Calculated properties

| Crystal | Space group | System | Theory | Atomic volume [A^3/atom] | experiment |
|---|---|---|---|---|---|
| Rh3SbTe5 | #8 | - | r2SCAN+rVV10 | 23.6 | - |
| SnMo3SiN5 | #147 | - | r2SCAN+rVV10 | 11.7 | - |
| Ba3Fe4Zn2As4P2 | #107 | - | r²SCAN | 21.3 | - |
| Mn5PdPt4 | #83 | - | r²SCAN | 14.7 | - |
| NaMoO2 | #166 | - | r²SCAN | 10.5 | - |
| Ag3InHfO5 | #162 | - | r²SCAN | 15.0 | - |
| palladium silicide (Pd2Si) | #139 | - | r²SCAN | 15.3 | Pd2Si (P-62m): volume = 13.94 Å³/atom (diffraction) |
| NaTlRhMo2O3(PO4)3 | #11 | - | r2SCANh | 13.0 | - |
| Cr2SnBi4 | P3m1 | - | r2SCAN+rVV10 | 27.5 | - |
| Nb4Mn6CoSi | P-3m1 | - | r²SCAN | 13.9 | - |
| SrMnSiO5 | #194 | - | r2SCAN+U | 11.3 | - |
| CTeO5 | #15 | - | r2SCAN+rVV10 | 10.1 | - |
| Tl2NiGeO5 | P21/m | - | r2SCAN+U | 14.2 | - |
| Ni2CoO3 | #194 | - | r2SCAN+U | 9.3 | - |
| Cs8TeSe3 | #6 | - | r²SCAN | 46.9 | - |
| LiScSn | F-43m | - | r²SCAN | 20.9 | - |
| Y2Si | #38 | - | r²SCAN | 26.3 | - |
| BiZnFe11O19 | #186 | - | r2SCAN+U | 11.0 | - |
| Ti2VCoZnSi | #59 | - | r²SCAN | 14.0 | - |
| HfTa2W2B4C3 | P-6m2 | - | PBEsol | 10.0 | - |
| Ta2ReSi | #86 | without spin polarization | r²SCAN | 15.9 | - |
| troilite (FeS) | P-62c | - | r²SCAN | 15.1 | volume = 15.08 Å³/atom (294 K, diffraction) |
| Cu4(SO4)Se | #85 | - | r2SCAN+rVV10 | 15.2 | - |
| Hf6AlP2 | #189 | - | r2SCAN+rVV10 | 18.4 | - |
| LaYGa2O6 | #157 | - | r²SCAN | 13.2 | - |
| Sr5O3 | #129 | - | r²SCAN | 27.8 | - |
| YNiPt | P63/mmc | - | r²SCAN | 18.9 | - |
| Fe2P3O10Cl | #5 | - | r²SCAN | 15.5 | - |
| MoCoPd3P5 | #31 | - | r2SCAN+rVV10 | 14.7 | - |
| NiSn2Te3 | #194 | - | r2SCAN+rVV10 | 29.8 | - |
| OsSbTe | #61 | - | r2SCAN+rVV10 | 22.0 | - |
| PtMoO5 | #14 | - | r2SCAN+rVV10 | 11.3 | - |